Relaxed structures from a DFT study of interstitial Mn in HfS2 (P-3m1)

They can include metastable forms and reference structures, such as a clean host or a free molecule. Learned potentials proposed many of the starting structures, and made any amorphous part.

A periodic cell (Hf18MnS36, charge +3, atomic moments summing to 3.8 μB), relaxed in r2SCAN+rVV10 with forces of up to 0.11 eV/Å left:
55
Lattice="10.8913 0 0 5.4457 9.4321 0 0 0 11.7602" pbc="T T T"
Hf 3.663 0.111 0.016
Hf 7.229 0.101 0.021
Hf 7.237 6.313 0.001
Hf 14.519 6.325 0
Hf 10.88 6.358 0.038
Hf 5.437 3.224 0.092
S 10.882 2.098 1.385
S 9.046 5.311 1.448
S 7.144 8.518 1.429
S 14.615 8.508 1.429
S 3.593 2.174 1.467
S 7.279 2.169 1.472
S 5.434 5.339 1.478
S 12.713 5.311 1.45
S 10.882 8.474 1.459
Mn 10.893 0.016 2.932
S 1.726 0.964 4.434
S 5.457 0.996 4.403
S 9.198 0.953 4.436
S 10.905 4.133 4.388
S 3.628 4.158 4.419
S 7.296 4.161 4.421
S 9.063 7.307 4.391
S 12.745 7.301 4.401
S 5.46 7.374 4.485
Hf 5.462 3.108 5.828
Hf 10.901 6.25 5.774
Hf 9.11 9.372 5.843
Hf 12.675 9.367 5.85
Hf 1.819 3.145 5.866
Hf 9.106 3.158 5.867
Hf 3.628 6.225 5.876
Hf 7.293 6.237 5.868
Hf 5.456 9.378 6.187
S 3.624 2.044 7.241
S 7.299 2.039 7.24
S 5.464 5.196 7.276
S 9.112 5.211 7.282
S 12.691 5.214 7.277
S 10.9 8.328 7.265
S 10.906 2.122 7.361
S 7.346 8.318 7.365
S 14.463 8.319 7.361
S 1.877 1.155 10.262
S 8.995 1.155 10.262
S 3.647 4.258 10.348
S 7.23 4.26 10.346
S 10.88 4.274 10.345
S 5.436 7.351 10.268
S 5.44 1.147 10.36
S 9.044 7.435 10.389
S 12.715 7.428 10.386
Hf 10.888 0.098 11.439
Hf 9.054 3.237 11.759
Hf 12.711 3.247 11.751

A periodic cell (Hf18MnS36, charge +1, atomic moments summing to 3.9 μB), relaxed in r2SCAN+rVV10 with forces of up to 0.10 eV/Å left:
55
Lattice="10.8913 0 0 5.4457 9.4321 0 0 0 11.7602" pbc="T T T"
Hf 10.926 6.286 0.023
Hf 5.47 3.141 0.053
S 7.312 2.086 1.449
S 10.924 2.061 1.407
S 9.09 5.235 1.436
S 12.752 5.233 1.438
S 5.474 5.263 1.45
S 7.261 8.411 1.416
S 10.918 8.391 1.436
S 14.588 8.409 1.417
S 3.64 2.088 1.458
Mn 5.462 9.423 2.933
S 1.783 1.004 4.448
S 5.448 1.021 4.433
S 3.619 4.18 4.429
S 7.281 4.184 4.43
S 10.895 4.152 4.417
S 9.058 7.329 4.413
S 12.728 7.326 4.41
S 9.112 1.003 4.452
S 5.448 7.353 4.458
Hf 5.447 3.128 5.843
Hf 10.896 6.275 5.812
Hf 1.821 3.137 5.879
Hf 9.08 3.141 5.881
Hf 7.282 6.262 5.884
Hf 14.502 6.259 5.884
Hf 9.092 9.403 5.879
Hf 12.692 9.394 5.88
Hf 5.447 9.406 6.053
S 3.635 2.077 7.288
S 7.264 2.07 7.283
S 10.894 2.113 7.345
S 5.445 5.226 7.289
S 9.096 5.228 7.29
S 12.689 5.225 7.293
S 10.89 8.346 7.295
S 7.298 8.341 7.352
S 14.492 8.342 7.357
S 1.882 1.074 10.269
S 5.478 1.069 10.332
S 9.072 1.072 10.279
S 3.679 4.188 10.33
S 7.272 4.187 10.337
S 10.929 4.19 10.336
S 5.475 7.301 10.281
S 9.106 7.345 10.345
S 12.736 7.334 10.336
Hf 0.037 0.007 11.574
Hf 3.678 0.02 11.748
Hf 7.273 0.006 11.748
Hf 1.87 3.156 11.742
Hf 9.09 3.156 11.742
Hf 3.658 6.275 11.747
Hf 7.288 6.275 11.746

A periodic cell (Hf18MnS36, charge +5), relaxed in r2SCAN+rVV10:
55
Lattice="10.8913 0 0 5.4457 9.4321 0 0 0 11.7602" pbc="T T T"
Hf 7.237 0.014 0.022
Hf 5.474 3.218 0
Hf 8.994 3.214 0.012
Hf 7.232 6.266 0.011
Hf 10.889 6.33 0.021
Hf 14.473 6.335 0.018
S 12.676 5.224 1.413
S 9.037 5.274 1.448
S 10.802 8.453 1.398
S 14.557 8.457 1.389
S 10.931 2.047 1.509
S 3.542 2.082 1.524
S 7.235 2.134 1.454
S 5.421 5.28 1.451
S 7.214 8.515 1.484
Mn 1.8 1.078 2.251
S 5.429 1.018 4.388
S 9.151 1.013 4.392
S 1.85 1.053 4.351
S 3.647 4.122 4.404
S 10.942 4.128 4.405
S 7.295 4.151 4.406
S 5.497 7.334 4.406
S 9.101 7.33 4.405
S 12.736 7.295 4.353
Hf 3.667 6.239 5.768
Hf 7.295 6.235 5.846
Hf 10.91 6.242 5.772
Hf 12.73 9.409 5.751
Hf 5.49 3.109 5.859
Hf 9.095 3.113 5.851
Hf 9.203 9.336 5.936
Hf 12.736 3.221 5.957
Hf 16.253 9.329 5.953
S 3.639 2.044 7.272
S 7.295 2.028 7.263
S 10.936 2.045 7.272
S 5.461 5.211 7.266
S 9.127 5.205 7.275
S 12.737 5.274 7.294
S 10.979 8.326 7.279
S 14.485 8.326 7.286
S 7.29 8.378 7.259
S 1.792 1.099 10.254
S 5.438 1.137 10.3
S 9.017 1.141 10.297
S 3.646 4.216 10.31
S 7.232 4.227 10.315
S 10.817 4.213 10.318
S 5.449 7.315 10.29
S 9.017 7.328 10.304
S 12.676 7.374 10.328
Hf 16.246 9.427 11.523
Hf 3.664 0.002 11.556
Hf 12.686 3.246 11.595

A periodic cell (Hf18MnS36, charge +5, atomic moments summing to 3.8 μB), relaxed in r2SCAN+rVV10 with forces of up to 0.13 eV/Å left:
55
Lattice="10.8913 0 0 5.4457 9.4321 0 0 0 11.7602" pbc="T T T"
Hf 3.67 0.04 0.03
Hf 7.246 0.03 0.032
Hf 1.874 3.143 0.032
Hf 9.041 3.144 0.031
Hf 3.659 6.242 0.04
Hf 7.25 6.243 0.032
Hf 5.452 3.141 0.114
Hf 10.905 6.279 0.076
S 10.897 1.971 1.449
S 7.162 8.444 1.439
S 3.631 2.087 1.51
S 7.286 2.081 1.505
S 9.061 5.224 1.475
S 12.735 5.218 1.479
S 5.458 5.253 1.508
S 10.894 8.404 1.471
S 14.644 8.446 1.459
Mn 0.001 0.001 2.936
S 1.696 0.99 4.414
S 5.449 1.032 4.403
S 9.178 0.993 4.435
S 3.605 4.221 4.393
S 7.278 4.212 4.399
S 10.885 4.184 4.365
S 12.711 7.348 4.362
S 9.056 7.355 4.369
S 5.443 7.465 4.424
Hf 5.433 3.158 5.797
Hf 9.091 3.193 5.84
Hf 12.684 3.194 5.833
Hf 7.299 6.293 5.843
Hf 10.891 6.296 5.759
Hf 14.467 6.293 5.842
Hf 9.095 9.407 5.842
Hf 12.672 9.394 5.842
Hf 10.869 0.003 6.189
S 3.594 2.096 7.21
S 7.272 2.084 7.213
S 5.43 5.279 7.211
S 10.892 2.184 7.349
S 9.091 5.26 7.259
S 12.678 5.259 7.256
S 7.325 8.362 7.349
S 10.885 8.366 7.259
S 14.448 8.353 7.362
S 1.893 1.082 10.273
S 9.016 1.075 10.284
S 5.45 7.253 10.283
S 5.457 1.071 10.374
S 3.664 4.176 10.379
S 7.251 4.176 10.374
S 10.91 4.158 10.423
S 12.747 7.34 10.425
S 9.066 7.351 10.418
Hf 0.025 0.001 11.445

A periodic cell (Hf18MnS36, charge +2, atomic moments summing to 4.6 μB), relaxed in r2SCAN+rVV10:
55
Lattice="10.8913 0 0 5.4457 9.4321 0 0 0 11.7602" pbc="T T T"
Hf 9.051 3.206 0.004
Hf 12.743 3.212 0.001
Hf 10.894 6.337 0.016
Hf 5.453 3.191 0.067
S 10.896 2.066 1.394
S 9.074 5.282 1.446
S 12.72 5.285 1.444
S 10.899 8.443 1.445
S 7.203 8.466 1.387
S 14.591 8.465 1.389
S 3.621 2.131 1.462
S 7.284 2.13 1.463
S 5.452 5.31 1.458
Mn 10.893 0.02 2.933
S 5.443 1.031 4.422
S 3.619 4.187 4.422
S 7.268 4.189 4.421
S 10.89 4.164 4.405
S 9.056 7.342 4.404
S 12.72 7.341 4.404
S 1.75 1.008 4.478
S 9.137 1.006 4.479
S 5.444 7.407 4.472
Hf 10.889 6.28 5.799
Hf 5.446 3.137 5.851
Hf 9.077 3.173 5.871
Hf 12.704 3.171 5.875
Hf 7.288 6.265 5.863
Hf 14.489 6.26 5.866
Hf 9.104 9.41 5.873
Hf 12.667 9.407 5.873
Hf 5.438 9.42 6.152
S 3.618 2.085 7.274
S 7.269 2.082 7.274
S 5.442 5.243 7.27
S 9.092 5.247 7.288
S 12.683 5.249 7.289
S 10.889 8.349 7.291
S 10.89 2.152 7.362
S 7.316 8.345 7.36
S 14.461 8.344 7.359
S 1.88 1.128 10.268
S 5.452 1.123 10.335
S 9.025 1.127 10.265
S 3.659 4.223 10.338
S 7.249 4.226 10.338
S 5.451 7.32 10.265
S 10.897 4.229 10.358
S 9.073 7.39 10.351
S 12.72 7.389 10.351
Hf 10.901 0.053 11.474
Hf 3.675 0.064 11.753
Hf 7.238 0.063 11.753
Hf 7.267 6.3 11.754
Hf 14.526 6.302 11.751

A periodic cell (Hf18MnS36, charge +4, atomic moments summing to 3.1 μB), relaxed in r2SCAN+rVV10 with forces of up to 0.14 eV/Å left:
55
Lattice="10.8913 0 0 5.4457 9.4321 0 0 0 11.7602" pbc="T T T"
Hf 3.675 0.047 0.014
Hf 7.248 0.052 0.019
Hf 1.861 3.177 0.014
Hf 9.042 3.163 0.013
Hf 3.663 6.266 0.022
Hf 7.245 6.264 0.01
Hf 5.452 3.161 0.106
Hf 10.898 6.298 0.054
S 10.895 1.999 1.425
S 9.056 5.245 1.448
S 7.165 8.457 1.415
S 14.638 8.463 1.442
S 3.621 2.104 1.481
S 7.285 2.104 1.487
S 5.459 5.273 1.49
S 12.737 5.25 1.456
S 10.9 8.419 1.452
Mn 10.893 0.014 2.932
S 1.701 1.008 4.422
S 9.176 1.014 4.449
S 5.444 1.056 4.414
S 3.603 4.224 4.409
S 7.285 4.225 4.418
S 10.883 4.201 4.375
S 9.053 7.368 4.382
S 12.721 7.367 4.385
S 5.446 7.471 4.442
Hf 5.44 3.177 5.812
Hf 12.68 3.206 5.842
Hf 10.89 6.312 5.761
Hf 9.095 9.426 5.846
Hf 9.097 3.207 5.854
Hf 7.298 6.305 5.856
Hf 14.48 6.296 5.855
Hf 12.667 9.425 5.85
Hf 10.874 0.019 6.194
S 3.592 2.11 7.218
S 7.279 2.108 7.231
S 5.441 5.29 7.233
S 9.094 5.275 7.269
S 12.678 5.271 7.261
S 10.885 8.382 7.263
S 10.893 2.191 7.362
S 7.324 8.378 7.355
S 14.451 8.37 7.36
S 1.89 1.104 10.267
S 9.018 1.096 10.267
S 5.449 7.282 10.264
S 5.457 1.091 10.362
S 3.662 4.2 10.366
S 7.248 4.196 10.358
S 10.898 4.182 10.396
S 9.061 7.365 10.394
S 12.749 7.365 10.411
Hf 0.02 0.023 11.431

A periodic cell (Hf18MnS36, charge +4, atomic moments summing to 3 μB), relaxed in r2SCAN+rVV10 with forces of up to 0.11 eV/Å left:
55
Lattice="10.8913 0 0 5.4457 9.4321 0 0 0 11.7602" pbc="T T T"
Hf 9.088 3.174 0.334
S 5.492 5.253 1.332
S 12.697 5.259 1.34
S 7.326 8.441 1.345
S 10.862 8.444 1.347
S 14.539 8.449 1.328
S 3.651 2.071 1.355
S 7.209 2.087 1.437
S 10.978 2.092 1.444
S 9.099 5.352 1.438
S 3.662 4.272 4.335
S 12.783 7.343 4.341
S 5.449 7.353 4.336
S 1.838 1.096 4.381
S 5.501 1.087 4.368
S 9.116 1.217 4.395
S 7.421 4.16 4.388
S 10.818 4.161 4.4
S 9.122 7.351 4.382
Mn 9.118 3.177 5.638
Hf 1.904 3.209 5.743
Hf 5.444 3.207 5.716
Hf 7.251 6.342 5.731
Hf 10.981 6.344 5.744
Hf 5.478 9.413 5.738
Hf 12.749 9.413 5.731
Hf 3.67 0.035 5.813
Hf 3.672 6.323 5.904
S 3.679 2.16 7.21
S 7.415 2.198 7.151
S 10.802 2.199 7.159
S 9.109 5.136 7.163
S 5.517 5.251 7.227
S 12.722 5.258 7.241
S 7.277 8.405 7.21
S 10.956 8.411 7.213
S 14.559 8.453 7.234
Hf 9.1 3.174 8.752
S 1.797 1.107 10.211
S 5.501 1.102 10.206
S 9.096 7.326 10.208
S 9.097 1.177 10.292
S 3.645 4.207 10.256
S 7.365 4.175 10.296
S 10.834 4.176 10.297
S 5.479 7.378 10.255
S 12.713 7.376 10.251
Hf 3.651 0.034 11.54
Hf 0.08 0.005 11.716
Hf 1.889 3.147 11.728
Hf 5.395 3.141 11.719
Hf 3.648 6.321 11.678
Hf 7.283 6.385 11.71
Hf 10.914 6.382 11.713
Hf 12.661 9.427 11.716

A periodic cell (Hf18MnS36, charge +5), relaxed in r2SCAN+rVV10 with forces of up to 0.12 eV/Å left:
55
Lattice="10.8913 0 0 5.4457 9.4321 0 0 0 11.7602" pbc="T T T"
Hf 9.093 3.176 0.326
S 3.658 2.077 1.359
S 7.218 2.091 1.447
S 5.506 5.251 1.351
S 9.104 5.35 1.446
S 12.693 5.26 1.359
S 7.328 8.441 1.355
S 10.869 8.443 1.351
S 14.542 8.463 1.353
S 10.978 2.096 1.452
S 5.511 1.092 4.346
S 3.656 4.252 4.345
S 12.762 7.351 4.349
S 1.813 1.103 4.369
S 9.134 1.242 4.388
S 7.449 4.156 4.407
S 10.792 4.151 4.43
S 9.115 7.331 4.372
S 5.469 7.363 4.36
Mn 9.086 3.138 5.426
Hf 3.658 0.029 5.736
Hf 1.896 3.188 5.778
Hf 5.423 3.186 5.753
Hf 7.255 6.361 5.784
Hf 10.961 6.355 5.781
Hf 5.5 9.4 5.793
Hf 12.721 9.409 5.762
Hf 3.66 6.317 5.869
S 7.444 2.213 7.084
S 10.773 2.206 7.107
S 9.107 5.117 7.116
S 3.68 2.13 7.213
S 5.513 5.247 7.223
S 12.714 5.256 7.238
S 7.301 8.42 7.232
S 10.938 8.438 7.216
S 14.553 8.457 7.229
Hf 9.106 3.181 8.741
S 1.797 1.11 10.222
S 5.507 1.104 10.216
S 9.101 7.326 10.213
S 9.102 1.181 10.281
S 3.647 4.226 10.271
S 7.372 4.178 10.284
S 10.837 4.176 10.284
S 5.472 7.374 10.265
S 12.728 7.369 10.262
Hf 3.654 0.033 11.556
Hf 5.4 3.148 11.718
Hf 1.896 3.15 11.732
Hf 3.655 6.33 11.718
Hf 7.284 6.389 11.714
Hf 10.92 6.384 11.713
Hf 5.528 9.431 11.721
Hf 12.67 9.424 11.719

A periodic cell (Hf18MnS36, charge +3, atomic moments summing to 3.8 μB), relaxed in r2SCAN+rVV10:
55
Lattice="10.8913 0 0 5.4457 9.4321 0 0 0 11.7602" pbc="T T T"
Hf 9.1 3.178 0.303
S 5.5 5.27 1.331
S 12.719 5.279 1.331
S 7.325 8.455 1.341
S 10.887 8.457 1.341
S 14.55 8.451 1.311
S 3.662 2.085 1.357
S 7.227 2.091 1.43
S 10.986 2.092 1.432
S 9.109 5.357 1.434
S 9.104 0.974 4.275
S 3.653 4.26 4.338
S 1.842 1.088 4.379
S 5.481 1.081 4.373
S 7.375 4.201 4.411
S 10.82 4.187 4.416
S 5.463 7.285 4.354
S 9.109 7.337 4.422
S 12.739 7.283 4.36
Mn 9.1 3.07 5.543
Hf 1.871 3.203 5.734
Hf 5.45 3.202 5.725
Hf 5.44 9.386 5.679
Hf 12.771 9.396 5.68
Hf 3.664 0.03 5.845
Hf 7.262 6.335 5.817
Hf 10.943 6.332 5.821
Hf 3.651 6.299 5.9
S 7.42 2.188 7.136
S 10.782 2.191 7.133
S 3.658 2.16 7.214
S 7.244 8.438 7.224
S 10.965 8.432 7.226
S 14.55 8.437 7.223
S 5.484 5.232 7.256
S 12.726 5.238 7.265
S 9.101 5.342 7.384
Hf 9.108 3.26 8.659
S 1.816 1.119 10.213
S 5.505 1.115 10.21
S 9.108 7.347 10.221
S 5.497 7.38 10.237
S 12.722 7.375 10.242
S 9.109 1.204 10.278
S 3.659 4.216 10.258
S 7.368 4.185 10.301
S 10.851 4.185 10.297
Hf 3.663 0.043 11.558
Hf 0.079 0.013 11.686
Hf 7.244 0.008 11.69
Hf 1.894 3.16 11.727
Hf 5.416 3.156 11.723
Hf 3.669 6.335 11.665
Hf 7.296 6.393 11.71
Hf 10.92 6.389 11.713

A periodic cell (Hf36MnS72, charge +3, atomic moments summing to 3.9 μB), relaxed in r2SCAN+rVV10:
109
Lattice="10.8913 -6.2881 -5.8801 0 12.5762 -5.8801 10.8913 6.2881 5.8801" pbc="T T T"
Mn 10.893 6.29 -8.819
S 10.892 -2.116 -7.29
S 9.079 1.058 -7.311
S 12.706 1.057 -7.312
S 7.269 4.201 -7.319
S 14.517 4.201 -7.318
S 10.893 4.275 -7.277
S 5.453 7.33 -7.31
S 9.146 7.303 -7.264
S 12.642 7.302 -7.262
S 16.331 7.332 -7.312
S 3.62 10.488 -7.304
S 7.271 10.481 -7.309
S 10.891 10.468 -7.315
S 14.514 10.481 -7.308
S 18.167 10.488 -7.303
Hf 10.893 0.001 -5.881
Hf 9.033 3.126 -5.866
Hf 12.751 3.126 -5.867
Hf 7.224 6.271 -5.864
Hf 14.563 6.269 -5.863
Hf 5.447 9.433 -5.881
Hf 16.339 9.433 -5.881
Hf 9.073 9.477 -5.861
Hf 12.71 9.478 -5.86
Hf 10.891 6.29 -5.584
S 10.893 -4.274 -4.485
S 12.706 -1.055 -4.45
S 10.892 2.117 -4.471
S 3.622 8.386 -4.452
S 7.274 8.377 -4.457
S 14.511 8.378 -4.458
S 18.162 8.386 -4.453
S 5.441 11.534 -4.45
S 1.748 11.564 -4.496
S 20.035 11.564 -4.497
S 9.08 -1.055 -4.449
S 7.25 2.094 -4.445
S 14.536 2.094 -4.446
S 5.44 5.227 -4.447
S 9.023 5.21 -4.378
S 12.761 5.21 -4.379
S 16.348 5.226 -4.445
S 10.892 8.445 -4.374
S 9.084 11.544 -4.444
S 12.703 11.545 -4.443
S 16.346 11.533 -4.45
S 1.87 1.078 -1.502
S 19.916 1.079 -1.502
S 10.892 16.707 -1.508
S 5.453 1.063 -1.434
S 9.075 1.053 -1.446
S 12.713 1.052 -1.446
S 16.329 1.063 -1.436
S 3.644 4.195 -1.436
S 7.257 4.189 -1.43
S 10.893 4.194 -1.437
S 14.527 4.19 -1.429
S 18.14 4.195 -1.435
S 5.447 7.328 -1.444
S 9.077 7.338 -1.434
S 12.707 7.338 -1.434
S 16.339 7.327 -1.445
S 7.268 10.479 -1.444
S 10.892 10.488 -1.428
S 14.517 10.479 -1.443
S 9.083 13.61 -1.437
S 12.701 13.611 -1.436
Hf 3.67 0.018 -0.016
Hf 7.269 0.017 0
Hf 10.894 0.021 -0.023
Hf 14.519 0.016 0.001
Hf 18.115 0.02 -0.017
Hf 1.861 3.164 -0.015
Hf 5.465 3.158 0.022
Hf 9.083 3.153 -0.002
Hf 12.702 3.153 -0.002
Hf 16.318 3.157 0.021
Hf 19.924 3.163 -0.014
Hf 3.646 6.29 -0.001
Hf 7.273 6.287 0
Hf 10.893 6.289 -0.001
Hf 14.512 6.29 0
Hf 18.139 6.288 0
Hf 5.467 9.42 -0.021
Hf 9.084 9.425 0.002
Hf 12.701 9.425 0.002
Hf 16.319 9.419 -0.022
Hf 7.267 12.563 -0.002
Hf 10.891 12.557 0.023
Hf 14.516 12.562 0
Hf 9.075 15.677 -0.019
Hf 12.712 15.678 -0.02
S 3.624 2.088 1.438
S 7.267 2.1 1.444
S 10.893 2.09 1.428
S 14.517 2.099 1.444
S 18.159 2.088 1.438
S 9.078 5.239 1.434
S 12.707 5.239 1.433
S 16.338 5.249 1.444
S 5.446 5.25 1.444
S 7.258 8.387 1.429
S 10.892 8.383 1.436
S 14.527 8.388 1.429
S 9.072 11.525 1.445
S 12.71 11.525 1.446
S 10.894 14.685 1.435
Hf 10.893 6.286 5.584

A periodic cell (Hf36MnS72, charge +1, atomic moments summing to 4 μB), relaxed in r2SCAN+rVV10:
109
Lattice="10.8913 -6.2881 -5.8801 0 12.5762 -5.8801 10.8913 6.2881 5.8801" pbc="T T T"
Mn 10.893 6.288 -8.817
S 10.895 -2.109 -7.304
S 9.078 1.056 -7.308
S 12.708 1.055 -7.308
S 7.274 4.197 -7.318
S 10.891 4.236 -7.285
S 14.512 4.198 -7.317
S 5.452 7.336 -7.311
S 9.116 7.309 -7.291
S 12.668 7.31 -7.292
S 16.334 7.337 -7.312
S 3.622 10.489 -7.305
S 7.267 10.479 -7.313
S 10.893 10.468 -7.322
S 14.52 10.478 -7.314
S 18.164 10.488 -7.305
Hf 7.257 0.001 -5.879
Hf 10.893 0 -5.88
Hf 9.044 3.13 -5.858
Hf 12.739 3.13 -5.859
Hf 3.633 6.286 -5.877
Hf 7.234 6.271 -5.864
Hf 14.551 6.274 -5.865
Hf 5.447 9.431 -5.88
Hf 16.339 9.431 -5.88
Hf 9.077 9.464 -5.866
Hf 12.709 9.465 -5.866
Hf 10.892 6.289 -5.679
S 10.895 -4.237 -4.473
S 9.078 -1.056 -4.452
S 12.708 -1.056 -4.452
S 10.892 2.107 -4.456
S 7.272 8.374 -4.454
S 14.514 8.376 -4.454
S 1.777 11.554 -4.466
S 20.01 11.553 -4.466
S 7.25 2.093 -4.441
S 14.536 2.092 -4.445
S 5.444 5.229 -4.441
S 9.042 5.216 -4.392
S 12.744 5.217 -4.393
S 16.343 5.229 -4.444
S 3.628 8.384 -4.446
S 10.894 8.423 -4.401
S 18.158 8.385 -4.445
S 5.443 11.527 -4.448
S 9.081 11.534 -4.446
S 12.704 11.534 -4.445
S 16.343 11.526 -4.447
S 1.852 1.07 -1.486
S 19.933 1.069 -1.485
S 10.892 16.728 -1.478
S 9.071 1.05 -1.44
S 12.716 1.049 -1.44
S 5.45 1.058 -1.437
S 16.336 1.058 -1.435
S 3.645 4.193 -1.438
S 7.256 4.188 -1.43
S 10.893 4.193 -1.436
S 14.529 4.189 -1.429
S 18.141 4.194 -1.434
S 5.447 7.332 -1.439
S 9.079 7.337 -1.434
S 12.708 7.337 -1.434
S 16.338 7.333 -1.438
S 7.268 10.485 -1.437
S 10.893 10.487 -1.427
S 14.519 10.482 -1.436
S 9.083 13.617 -1.434
S 12.704 13.617 -1.432
Hf 3.66 0.015 -0.013
Hf 7.261 0.001 -0.002
Hf 10.893 0.01 -0.02
Hf 14.525 -0.001 -0.001
Hf 18.126 0.012 -0.013
Hf 5.458 3.146 0.017
Hf 9.082 3.146 -0.003
Hf 12.704 3.145 -0.002
Hf 16.326 3.147 0.018
Hf 1.851 3.157 -0.02
Hf 19.939 3.158 -0.02
Hf 3.638 6.286 -0.001
Hf 7.269 6.287 -0.001
Hf 10.893 6.287 -0.001
Hf 14.517 6.288 0
Hf 5.46 9.428 -0.018
Hf 9.081 9.43 0.002
Hf 12.704 9.428 0.003
Hf 16.328 9.429 -0.015
Hf 7.262 12.576 0.002
Hf 10.893 12.565 0.022
Hf 9.077 15.686 -0.013
Hf 12.709 15.687 -0.012
S 3.621 2.09 1.44
S 7.267 2.093 1.437
S 10.893 2.089 1.428
S 14.518 2.091 1.438
S 18.166 2.089 1.437
S 5.449 5.242 1.438
S 9.079 5.239 1.432
S 12.707 5.238 1.433
S 16.338 5.244 1.439
S 7.257 8.386 1.429
S 10.892 8.381 1.435
S 14.53 8.386 1.43
S 9.071 11.525 1.441
S 12.714 11.524 1.441
S 10.893 14.683 1.444
Hf 10.894 6.286 5.682

A periodic cell (Hf36MnS72, charge +2, atomic moments summing to 4.6 μB), relaxed in r2SCAN+rVV10:
109
Lattice="10.8913 -6.2881 -5.8801 0 12.5762 -5.8801 10.8913 6.2881 5.8801" pbc="T T T"
Mn 10.891 6.288 -8.82
S 10.891 -2.107 -7.305
S 9.076 1.06 -7.308
S 12.706 1.06 -7.308
S 7.274 4.2 -7.309
S 14.508 4.2 -7.309
S 10.891 4.264 -7.256
S 5.456 7.331 -7.309
S 9.139 7.301 -7.258
S 12.643 7.301 -7.259
S 16.326 7.331 -7.308
S 3.621 10.487 -7.306
S 7.271 10.474 -7.307
S 10.891 10.464 -7.307
S 14.511 10.474 -7.307
S 18.161 10.487 -7.306
Hf 10.891 0 -5.881
Hf 9.04 3.119 -5.856
Hf 12.742 3.119 -5.856
Hf 7.221 6.269 -5.856
Hf 14.56 6.269 -5.857
Hf 5.445 9.432 -5.881
Hf 16.337 9.432 -5.881
Hf 9.072 9.474 -5.855
Hf 12.71 9.474 -5.855
Hf 10.891 6.288 -5.586
S 10.891 -4.264 -4.503
S 9.076 -1.06 -4.452
S 12.706 -1.06 -4.453
S 10.891 2.106 -4.455
S 3.621 8.39 -4.453
S 7.269 8.377 -4.454
S 14.513 8.377 -4.455
S 18.162 8.39 -4.453
S 5.435 11.532 -4.452
S 16.348 11.532 -4.452
S 1.752 11.563 -4.501
S 20.03 11.563 -4.501
S 7.246 2.092 -4.442
S 14.537 2.092 -4.443
S 5.436 5.229 -4.443
S 9.025 5.211 -4.373
S 12.757 5.211 -4.373
S 16.346 5.229 -4.443
S 10.891 8.441 -4.371
S 9.08 11.542 -4.442
S 12.702 11.542 -4.442
S 1.866 1.077 -1.507
S 19.916 1.077 -1.507
S 10.891 16.711 -1.508
S 5.455 1.059 -1.437
S 9.071 1.05 -1.442
S 12.712 1.05 -1.441
S 16.328 1.059 -1.436
S 3.645 4.195 -1.437
S 7.256 4.189 -1.43
S 10.891 4.192 -1.434
S 14.527 4.189 -1.43
S 18.137 4.195 -1.437
S 5.445 7.331 -1.442
S 9.075 7.336 -1.434
S 12.707 7.337 -1.433
S 16.337 7.331 -1.442
S 7.265 10.484 -1.442
S 10.891 10.486 -1.429
S 14.517 10.483 -1.441
S 9.081 13.61 -1.437
S 12.701 13.61 -1.437
Hf 3.669 0.018 -0.023
Hf 7.266 0.01 0
Hf 10.891 0.021 -0.019
Hf 14.516 0.01 0
Hf 18.114 0.018 -0.023
Hf 1.851 3.168 -0.024
Hf 5.463 3.154 0.02
Hf 9.08 3.15 0
Hf 12.703 3.15 0
Hf 16.319 3.154 0.02
Hf 19.932 3.168 -0.024
Hf 3.643 6.288 0
Hf 7.268 6.288 0
Hf 10.891 6.288 -0.001
Hf 14.515 6.288 0
Hf 18.14 6.287 0
Hf 5.464 9.422 -0.02
Hf 9.08 9.425 0
Hf 12.702 9.426 0
Hf 16.319 9.422 -0.019
Hf 7.266 12.566 0
Hf 10.891 12.555 0.02
Hf 14.516 12.566 0
Hf 9.072 15.678 -0.024
Hf 12.71 15.678 -0.024
S 3.617 2.087 1.43
S 7.265 2.092 1.442
S 10.891 2.091 1.43
S 14.517 2.092 1.442
S 18.166 2.087 1.43
S 5.445 5.244 1.442
S 9.075 5.239 1.433
S 12.707 5.24 1.434
S 16.337 5.244 1.442
S 7.256 8.386 1.43
S 10.891 8.383 1.434
S 14.526 8.386 1.43
S 9.071 11.525 1.442
S 12.711 11.526 1.442
S 10.891 14.688 1.428
Hf 10.891 6.288 5.587
